DFT results

K2Ca2AsBi (P4mm); DFT (PBEsol); G<sub>H</sub> 10.17 GPa; E<sub>VRH</sub> 26.14 GPa; elastic stiffness constant C<sub>11</sub> 41.46 GPa; elastic stiffness constant C<sub>12</sub> 3.94 GPa; elastic stiffness constant C<sub>13</sub> 14.60 GPa
YScInN<sub>3</sub> (Imm2); DFT (r2SCAN) (remark: doubtful: it includes the strain energy of another functional's geometry); ΔE<sub>f</sub> -1.32 eV atom⁻¹
CuBiF<sub>4</sub> (R-3m), at 5 GPa; DFT (r2SCAN) (remark: doubtful); hole eff. mass (directional harmonic avg.) 5.904 m0
ScCo<sub>4</sub>Si (P-6m2), +2.4% biaxial strain in the (0001) plane, other dimensions held; DFT (PBE); density of states within about 0.2 eV of the Fermi energy 1.159 states/eV per atom; spin polarisation in the vicinity of the Fermi level -61.60 %; largest on-site spin moment 1.521 μ_B; mean biaxial stress (tension positive) 7.646 GPa
potassium graphite (P6/mmm), on the lattice of RbC8; DFT (PBEsol); mean nearest-neighbour (NN) spacing 1.622 Å; average K-site bond length (12 nearest neighbors) 3.149 Å
Cu<sub>3</sub>O<sub>2</sub>Se (P-6m2), at 5 GPa; PET-MAD-S 1.6 (machine-learned potential); cell volume per atom 13.0 Å³/atom
CsCl-type AuZn, at 8 GPa; DFT (PBEsol); cell volume per atom 14.6 Å³/atom; vs measured: AuZn (Pm-3m) at ambient pressure: volume = 15.58 Å³/atom (diffraction)
Ge4S2SeTe (Pm); LDA (VWN) (remark: doubtful); electron band mass 0.32 m0
Na2Pb6BiSbO12 (R-3); DFT (PBE); hole eff. mass (directional harmonic avg.) 1.151 m0
ordered AlP<sub>0.5</sub>As<sub>0.5</sub> (R3m), +1.5% uniaxial strain along [11-20], other dimensions held; HSE06@PBE; computed E<sub>g</sub> 2.05 eV
ordered Mo<sub>2</sub>Se<sub>0.75</sub>Te<sub>0.25</sub> (P3m1); DFT (PBE); density of states within about 0.4 eV of the Fermi energy 0.748 states/eV per atom
CdZnSe2 (P-4m2); DFT (PBEsol); elastic stiffness constant C<sub>33</sub> 77.27 GPa; elastic stiffness constant C<sub>44</sub> 28.80 GPa
LiZnGa<sub>2</sub> (P2/m); SCAN; density of states within about 0.4 eV of the Fermi energy 0.259 states/eV per atom
Cu3Al5 (Pm), -1.2% biaxial strain in the (001) plane; EAM (force field); total energy per atom referenced to zero strain 4.442 meV/atom; mean biaxial stress (tension positive) -4.486 GPa
ZrNb<sub>3</sub> (Cmmm), +2.4% biaxial strain in the (001) plane; DFT (PBEsol); lattice parameter a 3.377 Å; b lattice parameter 4.894 Å; unit-cell parameter c 9.053 Å; density ρ 8.212 g/cm3; mean nearest-neighbour (NN) spacing 2.772 Å; shortest Zr–X distance (X in the first shell) 2.930 Å
ordered Ge<sub>1.5</sub>SnSi<sub>0.5</sub>N<sub>4</sub> (Pm), +3% uniaxial strain along [100]; DFT (PBEsol); total energy per atom referenced to zero strain 5.381 meV/atom; uniaxial stress (+ tensile, − compressive) 4.527 GPa
TaNbO5 (Cm), +4.5% shear strain between [100] and [010]; PBE0@PBE; computed direct gap E<sub>g</sub>,dir 5.561 eV
Ca<sub>2</sub>CrAs<sub>2</sub>O<sub>9</sub> (P2<sub>1</sub>/m); PBE+U; largest on-site spin moment 2.240 μ_B
rhombohedral perovskite lanthanum aluminate, at 6 GPa; DFT (PBEsol); cell volume per atom 10.5 Å³/atom; vs measured: LaAlO3 (R-3c) at ambient pressure: volume = 10.85 Å³/atom (diffraction)
molybdenum trioxide (Pna2<sub>1</sub>), +1.5% shear strain between [001] and [010]; HSE06@PBE; computed direct gap E<sub>g</sub>,dir 3.235 eV; vs measured: MoO3 (orthorhombic alpha-MoO3, Pnma): smallest direct gap = 3.2 eV (nanostructure, diffuse reflectance spectroscopy)
HfTiVN3 (C2/c); DFT (PBE) (remark: doubtful); magnetization M 0.10 μB/atom
CdPbO3 (R32); DFT (PBEsol); ΔE<sub>f</sub> -1.01 eV atom⁻¹
Ti<sub>3</sub>PtAl<sub>4</sub> (Pm); PET-OMAD-S (machine-learned potential); wavenumber of the lowest-lying optical phonon at the Brillouin zone centre (negative if imaginary) 100.2 cm^-1
rutile GeO2 (P42/mnm), +1.6% uniaxial strain along [100]; rigid-ion Morse (force field); cell volume per atom 9.5 Å³/atom; vs measured: unstrained GeO2 (P42/mnm): volume = 9.21 Å³/atom (diffraction)